Computed values

Compound & Symmetry & Case & Functional & Remark & Result & expt. \\
\hline
In3Ga3AsSb5 & Cm & - & DFT (PBE) & - & heat of formation -0.16 eV per atom & - \\
CaCu5-type Co5Y & - & -1% biaxial strain in the (0001) plane & DFT-LDA & - & net magnetic moment μ 1.08 μB per atom & unstrained Co5Y (P6/mmm): saturation moment per atom = 1.333 μB (4 K, saturation magnetisation) \\
TaNi3 & Pmmn & -1.2% uniaxial strain along [010] & DFT (PBE) & - & D(E) averaged from about 0.2 eV below to about 0.2 eV above E_F 0.618 states/eV per atom; ΔE vs. the undeformed cell 1.787 meV atom⁻¹; uniaxial normal stress (compression negative) -3.796 GPa & - \\
GeSc4Te7 & No. 164 & - & HSE06 hybrid DFT & - & calculated band gap E_g 1.13 eV & - \\
niobium titanium selenide NbTi3Se8 & No. 115 & at 1 GPa & PET-OMat-S (machine-learned potential) & - & average volume per atom 21.5 A^3/atom & - \\
ordered W0.75Mo0.25S2 & No. 44 & - & PBE+D3(BJ) & - & calculated E_g^dir 1.516 eV & W0.75Mo0.25S2 (alloy, P63/mmc): optical gap = 1.9 eV (1 layer, reflectance contrast at room temperature) \\
Zn-Bi compound ZnBi & No. 61 & +4.5% biaxial strain in the (001) plane, other dimensions held & DFT (PBEsol) & doubtful & ΔE vs. the undeformed cell 30.91 meV atom⁻¹ & - \\
nickel aluminum fluoride NiAlF5 & No. 12 & +0.8% biaxial strain in the (001) plane & r2SCAN meta-GGA & - & net magnetic moment μ 0.00 μB per atom & - \\
NbTiSe4 & Pmn21 & - & r2SCAN meta-GGA & - & volumetric mass density 5.685 g/cm^3; mean nearest-neighbor separation 2.531 angstrom; cell length a 3.530 angstrom; average Se-site bond length (3 nearest neighbors) 2.565 angstrom & - \\
titanium tantalum aluminum carbide TiTaAlC & No. 187 & - & DFT (PBEsol) & - & calculated band gap E_g 0.00 eV & - \\
LuSi2NbO8 & No. 119 & +2.4% biaxial strain in the (100) plane & DFT (PBE) & - & ΔE vs. the undeformed cell 18.25 meV atom⁻¹; mean in-plane stress σ_∥ (positive = tensile) 10.38 GPa & - \\
lutetium gallium oxide LuGaO3 & No. 194 & -1.2% uniaxial strain along [1-100] & DFT (PBEsol) & without LO-TO splitting & highest optical phonon frequency at Γ 698 cm-1 & - \\
NbScSe2Te2 & - & sheet & DFT (PBEsol) & - & D(E) averaged from about 0.2 eV below to about 0.2 eV above E_F 0.364 states/eV per atom & - \\
In2GaAs3 & I-4m2 & - & MACE-MPA-0 (machine-learned potential) & - & elastic stiffness c44 34.26 GPa; VRH Poisson's ratio 0.314; theoretical Vickers hardness (H_v, empirical model) 3.476 GPa; longitudinal sound velocity v_l (polycrystalline) 4.030 km/s; polycrystalline transverse sound velocity 2.099 km/s; θ_D from elastic constants 230.9 K & - \\
cesium titanium fluoride Cs2TiF6 & No. 164 & +2.4% uniaxial strain along [1-100] & HSE06 hybrid DFT & - & calculated E_g^dir 7.107 eV & - \\
matlockite (PbFCl) & No. 129 & -4.5% uniaxial strain along [001] & HSE06@PBE & - & calculated band gap E_g 4.53 eV & unstrained PbFCl (P4/nmm): band gap = 5.2 eV (single crystal, reflection spectroscopy) \\
lead titanium tin oxide PbTi2SnO6 & No. 123 & at 12 GPa & SevenNet-l3i5 (machine-learned potential) & without LO-TO splitting & highest optical phonon frequency at Γ 759 cm-1 & - \\
stage-1 LiC6 & - & +1.5% biaxial strain in the (0001) plane & PET-OMAD-S (machine-learned potential) & without LO-TO splitting & highest optical phonon frequency at Γ 1315 cm-1 & unstrained LiC6 (P6/mmm): highest zone-centre phonon = 1595 cm⁻¹ (Raman) \\
Ga2O3 & Pbcn & - & HSE06+D3(BJ)-ATM & - & calculated band gap E_g 4.24 eV & Ga2O3 (monoclinic beta, C2/m): band gap = 4.56 eV (ceramic, UV-vis absorption) \\
SnSiO4 & C2 & -3% biaxial strain in the (100) plane & DFT (PBE) & - & average volume per atom 17.9 A^3/atom & - \\
C40 CrSi2 & - & - & HSE06 hybrid DFT & - & calculated E_g^dir 1.457 eV & smallest direct gap = 0.67 eV (optical absorption) \\
ScBN2 & No. 8 & at 12 GPa & GLLB-SC & - & calculated band gap E_g 1.53 eV & - \\
gadolinium boride GdB12 & No. 225 & - & MACE-MPA-0 (machine-learned potential) & - & average volume per atom 8.2 A^3/atom & - \\
Sb2O3 & No. 164 & - & HSE06@PBE & - & calculated E_g^dir 1.516 eV & Sb2O3 (Pccn): band gap = 3.32 eV (powder, UV-Vis diffuse reflectance) \\
Ge3ZrSn2O9 & No. 65 & - & MACE-MPA-0 (machine-learned potential) & - & average volume per atom 14.1 A^3/atom & - \\
hafnium tantalum carbide HfTaC2 & No. 123 & - & r2SCAN meta-GGA & - & D(E) averaged from about 0.2 eV below to about 0.2 eV above E_F 0.251 states/eV per atom; avg. Fermi velocity v_F 8.508 10⁵ m/s & - \\
GeBi2Sb2Te7 & P-3m1 & - & rev-vdW-DF2 & doubtful: the gap is so narrow that the bands may be inverted & effective mass of electrons 0.10 mₑ & - \\
ordered Ta1.5Nb0.5O5 & No. 25 & +1% biaxial strain in the (100) plane & DFT (PBE) & - & hole conductivity effective mass (directional harmonic mean) 1.922 mₑ; ΔE vs. the undeformed cell 3.269 meV atom⁻¹; mean in-plane stress σ_∥ (positive = tensile) 4.329 GPa & - \\
ordered InTe0.5Se0.5 & - & sheet & r2SCAN meta-GGA & - & frequency of the lowest Γ-point optical mode (negative values denote imaginary frequencies) 35.47 cm-1 & - \\
18R-ZnS & No. 160 & +1% uniaxial strain along [0001], other dimensions held & DFT (PBEsol) & - & effective mass of electrons 0.17 mₑ & unstrained ZnS (phase not stated): electron mass = 0.28 m_e (300 K) \\
magnesium iron oxide Mg4Fe2O7 & No. 64 & - & PBE+U & - & max. atomic spin moment m_s 4.180 Bohr magnetons & - \\
Na6CS & No. 187 & - & DFT (PBEsol) & - & average volume per atom 21.2 A^3/atom & - \\